Simulation summary

- ordered Ge0.25Si0.75O2 in C2/m: MACE-MPA-0 (machine-learned potential) volume 8.5 Å³/atom
- ZrZnO2Se in P4/mmm: PBEsol density 4.988 g/cm³, mean distance to the nearest neighbour 2.313 Å, lattice constant a 3.969 Å, lattice constant c 5.656 Å, mean distance from the Zn site to its 4 nearest neighbours 2.806 Å
- Mg2La in P63/mmc: WC density of states within about 0.4 eV of the Fermi level 1.097 states/eV per atom
- SnO2 in C2/c: LDA (remark: doubtful: it relaxed to a cell whose proportions differ from the given one's by over 8%) formation energy -1.57 eV/atom; vs lab value: SnO2 (tetragonal, P42/mnm): formation enthalpy -580.7 kJ/mol (298 K)
- Zn2NBr in P3m1, lattice parameters set to Zn2NI values: PBE+D3(BJ) mean distance to the nearest neighbour 2.118 Å, mean distance from the Br site to its 3 nearest neighbours 2.586 Å
- AlIn3SbN3 in R3m: PBE+D3 density of states within about 0.2 eV of the Fermi level 0.300 states/eV per atom
- CuInSSe in Pmm2: PBEsol bulk modulus 70 GPa
- β-SiC: PBE energy relative to the Cm structure -713.2 meV/atom
- ordered Si2.5Ge0.5N4 in Cc: HSE06@PBE theoretical smallest direct gap 5.666 eV
- TiSnPb2O6 in P4mm: PBE hole mass (harmonic mean over directions) 0.640 m_e
- Al2Mo in Fm-3m: PBEsol density 4.550 g/cm³, mean distance to the nearest neighbour 2.609 Å, lattice constant a 6.026 Å, mean distance from the Mo site to its 8 nearest neighbours 2.609 Å
- TiHfCN in P4/mmm: PET-MAD-S 1.6 (machine-learned potential) (remark: without LO-TO splitting) highest zone-center phonon frequency 633 cm-1
- Ta5SbAs3 in Cm, (001) plane strained biaxially by +1%: PBEsol lattice constant a 14.11 Å, lattice constant b 3.439 Å, lattice constant c 9.715 Å, density 12.29 g/cm³, mean distance to the nearest neighbour 2.666 Å, shortest distance from As to its first shell of neighbours 2.617 Å
- ordered Zr0.5Ti0.5O2 in P2/c: PBEsol theoretical band gap 2.80 eV; vs lab value: Zr0.5Ti0.5O2 (alloy, Pbcn): band gap 3.65 eV (diffuse reflectance at room temperature)
- ordered Ga0.6Al0.4Sb in R3m: vdW-DF2 volume 33.4 Å³/atom
- NaLiSe in P4/nmm: LDA (VWN) hole mass (harmonic mean over directions) 0.720 m_e
- NiCo3Si8 in Cmmm, +1.6% (001) biaxial strain, out-of-plane dimension fixed: PBEsol mean distance to the nearest neighbour 2.319 Å, shortest distance from Ni to its first shell of neighbours 2.343 Å, longest distance from Ni to its first shell of neighbours 2.365 Å
- AlPdLi2 in F-43m: PBE density of states within about 0.2 eV of the Fermi level 0.374 states/eV per atom, mean Fermi velocity 8.399 10⁵ m/s
- Ta2NbO6 in P-3m1: PBE (remark: without LO-TO splitting) highest zone-center phonon frequency 595 cm-1
- Pt2Co3Fe5 in P4/mmm: MACE-MPA-0 (machine-learned potential) lowest optical phonon at the zone centre (negative if imaginary) 60.25 cm⁻¹
- AuLi2F5 in Cmcm: HSE06@PBE theoretical smallest direct gap 3.304 eV
- Fe2Co7Ni in P3m1, +1.5% biaxial strain in the (0001) plane: PBE volume 11.2 Å³/atom
- ordered MoS1.75Se0.25 in P3m1, under 2 GPa: PBE+D3(BJ) volume 17.0 Å³/atom
- KGe3P3 in Pmc21: SevenNet-l3i5 (machine-learned potential) shear modulus (Hill average) 9.85 GPa, Young's modulus (Hill average) 24.66 GPa, Poisson's ratio (Hill average) 0.252, longitudinal speed of sound in a polycrystal 3.032 km/s, transverse speed of sound in a polycrystal 1.745 km/s, elastic Debye temperature 195.6 K
- Hg2Mg2Se3Te in Cm: PET-MAD-S 1.6 (machine-learned potential) volume 29.6 Å³/atom
- BaF2 in Fm-3m, lattice parameters set to SrF2 values: PW91 mean electronic relative permittivity 2.526, long-wavelength refractive index (mean over directions) 1.589, birefringence (extraordinary less ordinary index) 0.000; vs lab value: unstrained BaF2 (fluorite, Fm-3m): electronic permittivity 2.17 (298 K); unstrained BaF2 (phase not stated): refractive index 1.518 (at 589 nm, cation coordination 9, mean if anisotropic)
- ordered Hf0.25Ti0.75O2 in Cm, (001) plane strained biaxially by -2.25%: PBE mean electron effective mass 1.22 m_e
- HfTiO4 in Pmc21, +1.5% biaxial strain in the (100) plane: AM05 volume 18.8 Å³/atom
- HfAl2 in Fd-3m: r2SCAN Poisson's ratio (Hill average) 0.178, longitudinal speed of sound in a polycrystal 5.995 km/s, transverse speed of sound in a polycrystal 3.753 km/s, elastic Debye temperature 477.2 K
- Sr2CuO3 in Immm, on the lattice of Ca2CuO3: PBEsol theoretical band gap 0.00 eV; vs lab value: unstrained Sr2CuO3 (single-chain cuprate, Immm): band gap 1.5 eV
- ordered Sn0.25Si0.75O2 in C2/m: r2SCAN volume 8.8 Å³/atom
- SiNbAlC in P-3m1: PET-OMat-S (machine-learned potential) elastic constant C44 4.22 GPa, Poisson's ratio (Hill average) 0.392